Simulation summary

(100) PdNb$_2$ surface (No. 69), 5.4 Å film | hybrid DFT (HSE06) (remark: doubtful: it includes the strain energy of another functional's geometry) | surface energy σ 2.33 J/m^2
SrCa3Mg (Pm-3m), Li substituting for Mg, 1 in 6 | MS0 (remark: doubtful: it includes the strain energy of another functional's geometry) | substitution energy E$_{sub}$ 0.22 eV
Na2FeBr4 (Cmmm), Cl substituting for Br (5-fold site), 12.5% Cl | M06-SX | calculated largest E$_g$ near the Fermi energy 4.555 eV | calculated energy separation between the highest filled and lowest empty states 4.555 eV | total spin magnetic moment of the cell 8 μB | largest local spin magnetic moment μ$_{spin}$ 3.700 μB
Mg2Cd4S5Se (Cm), Mn substituting for Cd (site 2 of 4), 1 in 12 | DFT (PBEsol) | calculated largest E$_g$ near the Fermi energy 1.214 eV | calculated energy separation between the highest filled and lowest empty states 1.214 eV
Sn$_4$In$_2$CuAu (No. 156), neutral Sn monovacancy (V$_{\mathrm{Sn}}$) (next to 3 Au and 3 Cu), 32-atom cell | SCAN+rVV10 | electronic density of states near the Fermi level (within about 0.4 eV) 0.469 states/eV per atom
Ag$_5$Pt (No. 123), neutral Ag monovacancy (V$_{\mathrm{Ag}}$) (site 3 of 3), 24-atom cell, Pt-rich | DFT (r2SCAN) | formation energy E$_f$ 1.07 eV
lithium orthoniobate (No. 31) | DFT (PBEsol) | volume per atom 11.1 Å^3/atom; vs measured: Li3NbO4 (C2/m): volume 9.39 Å³/atom (20 K, diffraction)
Rh$_5$NiMnTa (No. 47) | DFT (r2SCAN) | net magnetization 0.50 μ_B/atom
strontium monofluorophosphate (No. 14) | HSEsol | calculated band gap 7.21 eV
ZrTi6Sb6 (P6/mmm), (10-11) surface, 4.3 Å film | vdW-DF2 (remark: doubtful: it includes the strain energy of another functional's geometry) | surface energy σ 0.58 J/m^2
(100) PtV$_3$N surface (No. 12), 17.6 Å film | hybrid DFT (HSE06) | electronic density of states near the Fermi level (within about 0.2 eV) 0.529 states/eV per atom
(010) Cd$_2$BeSeTe$_2$ surface (No. 44), 6.4 Å film | hybrid DFT (HSE06) | CBM depth below vacuum 3.70 eV
(100) NiPd$_2$RuGe$_2$ surface (No. 137), 5.5 Å film | DFT (PBEsol) | WF 4.72 eV
RhCoTi (No. 13) | DFT (PBEsol) | average nearest-neighbor distance around Co (CN = 12) 2.585 Å
VCu$_3$SeS$_3$ (No. 160) | AM05 | E$_{form}$ -0.55 eV atom⁻¹
(11$\bar{2}$0) cadmium(II) sulfide surface (No. 160), 4.1 Å film | hybrid DFT (HSE06) | calculated min. direct gap 3.276 eV; vs measured: bulk CdS (P63mc): band gap 2.41 eV
TiS3 (Cmcm), sheet, 1 layer | DFT (LDA) (remark: doubtful: it includes the strain energy of another functional's geometry) | E$_{form}$ -1.21 eV atom⁻¹
Pd$_2$MgCa$_2$ (No. 71) | SevenNet-0 (machine-learned potential) | volume per atom 23.1 Å^3/atom
Y2Ni6B (Fm-3m), (111) surface, 8.9 Å film | WC | electronic density of states near the Fermi level (within about 0.2 eV) 0.557 states/eV per atom
Cu2CrS4 (P-42m) | rVV10 | bulk modulus 32 GPa
RhKS$_2$ (No. 12) | DFT (r2SCAN) | volume per atom 20.2 Å^3/atom
SnCrO$_2$ (No. 194), Pb on the Sn site (Pb$_{\mathrm{Sn}}$), 1 in 8 | HSE12s | total spin magnetic moment of the cell 23.61 μB | largest local spin magnetic moment μ$_{spin}$ 2.693 μB
Ga$_9$NAs$_8$ (No. 157) | DFT (r2SCAN) | a 6.781 Å | cell length c 9.588 Å
Ba$_6$S$_5$Te (No. 12), Bi on the Te site (Bi$_{\mathrm{Te}}$), 1 in 4 | hybrid DFT (HSE06) (remark: doubtful) | largest local spin magnetic moment μ$_{spin}$ 0.566 μB